- V₂TaHfGe₂ [P4mm]: vdW-DF-cx electronic density of states near the Fermi level (within about 0.2 eV) 0.397 states/eV per atom
- AlCoRu₂ [P4/mmm]: rSCAN electronic density of states near the Fermi level (within about 0.2 eV) 0.770 states/eV per atom, avg. Fermi velocity vF 3.601 10⁵ m/s, spin polarisation in the vicinity of the Fermi level 1.41 %, largest local magnetic moment (spin contribution) 2.039 μB
- AgZrHf [P4/nmm]: PBEsol electronic density of states near the Fermi level (within about 0.2 eV) 0.612 states/eV per atom, shear modulus (VRH average) 45.36 GPa, Young's modulus (Voigt–Reuss–Hill average) 120.7 GPa, single-crystal elastic constant C11 178.0 GPa, single-crystal elastic constant C12 63.57 GPa, single-crystal elastic constant C13 108.7 GPa
- GaAlRu₄La₄ [C2], -1.2% biaxial strain parallel to (100): TASK electronic density of states near the Fermi level (within about 0.2 eV) 0.433 states/eV per atom
- Ag₃RhSr₄ [R3̄m], in the unit cell of Ca₄RhAg₃: PBEsol electronic density of states near the Fermi level (within about 0.2 eV) 0.492 states/eV per atom, shear modulus (VRH average) 24.42 GPa, Young's modulus (Voigt–Reuss–Hill average) 66.01 GPa, single-crystal elastic constant C11 112.6 GPa, single-crystal elastic constant C12 60.22 GPa, single-crystal elastic constant C13 49.90 GPa
- AlFeSc₂C [P4/mmm], pressure: 3 GPa: MVS electronic density of states near the Fermi level (within about 0.2 eV) 0.495 states/eV per atom
- PdCo2PtIn2 [P3m1]: LDA (remark: doubtful: the cells may differ in a second way, such as a distortion that only some of them made, so their differences needn't come from the stated change) electronic density of states near the Fermi level (within about 0.2 eV) 0.977 states/eV per atom, spin polarisation in the vicinity of the Fermi level -49.01 %, largest local magnetic moment (spin contribution) 0.950 μB
- Te [Pm3̄m], pressure: 3 GPa: PBEsol+D3(BJ) electronic density of states near the Fermi level (within about 0.2 eV) 0.489 states/eV per atom, avg. Fermi velocity vF 17.19 10⁵ m/s
- α-WC: PBEsol electronic density of states near the Fermi level (within about 0.2 eV) 0.147 states/eV per atom
- WC-type RuB, under uniaxial strain of -1.6% in the [112̄0] direction: PBEsol electronic density of states near the Fermi level (within about 0.2 eV) 0.262 states/eV per atom, avg. Fermi velocity vF 6.847 10⁵ m/s, strain energy Es 4.069 meV/atom, longitudinal stress in uniaxial tension (+) or compression (−) -8.221 GPa
- Hf₅C₄As [Immm]: GAM electronic density of states near the Fermi level (within about 0.2 eV) 0.195 states/eV per atom
- Al₂Ni₃PdHf₂ [P3m1], uniaxial strain ∥ [112̄0]: -1.5%, transverse dimensions constant: PBEsol electronic density of states near the Fermi level (within about 0.2 eV) 0.591 states/eV per atom, strain energy Es 3.116 meV/atom, longitudinal stress in uniaxial tension (+) or compression (−) -4.136 GPa
- Ni2Se3 [R-3]: HSE06 electronic density of states near the Fermi level (within about 0.2 eV) 0.450 states/eV per atom
- L21-AlNi₂Ti: LDA electronic density of states near the Fermi level (within about 0.2 eV) 0.857 states/eV per atom, avg. Fermi velocity vF 2.910 10⁵ m/s
- Ru₂ZrHfN₄ [P3m1]: LDA electronic density of states near the Fermi level (within about 0.2 eV) 0.395 states/eV per atom
- Mo₃Co₄ [I4/mmm]: r2SCAN (remark: doubtful) electronic density of states near the Fermi level (within about 0.2 eV) 1.039 states/eV per atom
- Zr₂C [P3̄m1]: r²SCAN+D3(BJ)-ATM electronic density of states near the Fermi level (within about 0.2 eV) 0.599 states/eV per atom, avg. Fermi velocity vF 3.301 10⁵ m/s
- V3B2 [P4/mbm]: SCAN electronic density of states near the Fermi level (within about 0.2 eV) 0.343 states/eV per atom
- CrIrTlO₆ [P312]: PBEsol (remark: doubtful) electronic density of states near the Fermi level (within about 0.2 eV) 0.572 states/eV per atom, largest local magnetic moment (spin contribution) 1.342 μB
- Sc₅As₄S [I4/mmm]: r²SCAN+SOC electronic density of states near the Fermi level (within about 0.2 eV) 0.227 states/eV per atom
- BaCu2As2 [P4/nmm], on the lattice of BaCu2Sb2: PBEsol (remark: doubtful) electronic density of states near the Fermi level (within about 0.2 eV) 0.423 states/eV per atom
- α-Fe₂O₃ [R3̄c]: PBEsol electronic density of states near the Fermi level (within about 0.2 eV) 0.791 states/eV per atom, spin polarisation in the vicinity of the Fermi level -98.54 %, largest local magnetic moment (spin contribution) 0.939 μB; vs measured: ordered moment = 4.22 μB (for Fe)
- Pt₆TaMg [P4/mmm]: PBEsol electronic density of states near the Fermi level (within about 0.2 eV) 0.512 states/eV per atom, shear modulus (VRH average) 113.3 GPa, Young's modulus (Voigt–Reuss–Hill average) 294.7 GPa, single-crystal elastic constant C11 363.6 GPa, single-crystal elastic constant C12 185.1 GPa, single-crystal elastic constant C13 190.8 GPa
- CaMgSb [I4/mmm], -2% uniaxial strain along [001]: BEEF-vdW electronic density of states near the Fermi level (within about 0.2 eV) 0.236 states/eV per atom, strain energy Es 2.983 meV/atom, longitudinal stress in uniaxial tension (+) or compression (−) -1.746 GPa
- Ni₇V [P6̄m2]: HSE06 (remark: doubtful: the average over energy may be far from the value at the Fermi level itself, and can even change the other way) electronic density of states near the Fermi level (within about 0.2 eV) 0.509 states/eV per atom
- CoZn3 [I4/mmm], on the lattice of CoNi3: r2SCAN electronic density of states near the Fermi level (within about 0.2 eV) 0.281 states/eV per atom, avg. Fermi velocity vF 6.032 10⁵ m/s, spin polarisation in the vicinity of the Fermi level -9.65 %, largest local magnetic moment (spin contribution) 1.162 μB
- WNbTi₂C₃ [Cm], +2.4% biaxial strain parallel to (001): MVS (remark: doubtful: the average over energy may be far from the value at the Fermi level itself, and can even change the other way) electronic density of states near the Fermi level (within about 0.2 eV) 0.399 states/eV per atom
- GaMo₄GeC₂ [P6̄m2], uniaxial strain ∥ [0001]: -4.5%, transverse dimensions constant: LDA electronic density of states near the Fermi level (within about 0.2 eV) 0.511 states/eV per atom
- In₅CdPd₂ [Amm2], pressure: 2 GPa: PBEsol electronic density of states near the Fermi level (within about 0.2 eV) 0.305 states/eV per atom
- Co₂Mo₂W [I4mm]: AM05 electronic density of states near the Fermi level (within about 0.2 eV) 1.141 states/eV per atom, spin polarisation in the vicinity of the Fermi level -51.67 %, largest local magnetic moment (spin contribution) 0.947 μB
- BaGe [P1̄]: PBEsol electronic density of states near the Fermi level (within about 0.2 eV) 0.503 states/eV per atom, shear modulus (VRH average) 15.07 GPa, Young's modulus (Voigt–Reuss–Hill average) 38.86 GPa, ν_VRH 0.289, longitudinal wave speed cL in a polycrystal 2.936 km/s, polycrystalline transverse sound velocity 1.598 km/s
- Al₂Li [Fm3̄m]: LDA electronic density of states near the Fermi level (within about 0.2 eV) 0.360 states/eV per atom, avg. Fermi velocity vF 11.02 10⁵ m/s, shear modulus (VRH average) 19.66 GPa, Young's modulus (Voigt–Reuss–Hill average) 52.09 GPa, single-crystal elastic constant C11 69.24 GPa, single-crystal elastic constant C12 39.73 GPa